DFT results

Calculations on GaAl2P3 (space group P3m1) with GFN1-xTB (tight binding) (remark: without LO-TO splitting) yield a maximum zone-center phonon frequency (no LO-TO splitting) of 390 cm^-1.
Calculations on Pd2Au3In2Si3 (space group P2/m) with PET-OMat-S (machine-learned potential) (remark: without LO-TO splitting) yield a maximum zone-center phonon frequency (no LO-TO splitting) of 354 cm^-1.
With PBE+D3(BJ), we obtain for CdO₂Zn (space group Pmc2₁) (+2.25% (010) biaxial strain, out-of-plane dimension fixed) (remark: without LO-TO splitting) a maximum zone-center phonon frequency (no LO-TO splitting) of 493 cm^-1.
Calculations on B2 BePd (space group Pm-3m) with PET-OMat-S (machine-learned potential) (remark: without LO-TO splitting) yield a maximum zone-center phonon frequency (no LO-TO splitting) of 361 cm^-1.
With LDA, we obtain for CaF2-type cobalt disilicide (-1% (111) biaxial strain) (remark: without LO-TO splitting) a maximum zone-center phonon frequency (no LO-TO splitting) of 364 cm^-1.
Calculations on Co₂Cu (space group I4/mmm) with PBE (remark: without LO-TO splitting) yield a maximum zone-center phonon frequency (no LO-TO splitting) of 260 cm^-1.
With PBEsol, we obtain for GeSi₇ (space group Pmm2) (+1.5% shear, axes [100] and [010]) (remark: without LO-TO splitting) a maximum zone-center phonon frequency (no LO-TO splitting) of 502 cm^-1.
Calculations on MoO₆W (space group P4cc) with r2SCAN (remark: without LO-TO splitting) yield a maximum zone-center phonon frequency (no LO-TO splitting) of 1053 cm^-1.
Calculations on BiMg₂Rb₂Sb (space group P4mm) (under uniaxial strain of +1% in the [001] direction) with PET-MAD-S 1.6 (machine-learned potential) (remark: without LO-TO splitting) yield a maximum zone-center phonon frequency (no LO-TO splitting) of 253 cm^-1.
Calculations on Ga₂InN₃ (space group I4̄m2) (under uniaxial strain of +2% in the [001] direction) with r2SCAN (remark: without LO-TO splitting) yield a maximum zone-center phonon frequency (no LO-TO splitting) of 662 cm^-1.
With PBEsol, we obtain for β-trisilicon tetranitride (+2.4% (0001) biaxial strain) (remark: without LO-TO splitting) a maximum zone-center phonon frequency (no LO-TO splitting) of 997 cm^-1. In experiments on unstrained Si3N4 (P63/m), the highest zone-centre phonon is 1047 cm⁻¹ (Raman).
Calculations on As₂GaIn₂N (space group P3m1) with PBE (remark: without LO-TO splitting) yield a maximum zone-center phonon frequency (no LO-TO splitting) of 482 cm^-1.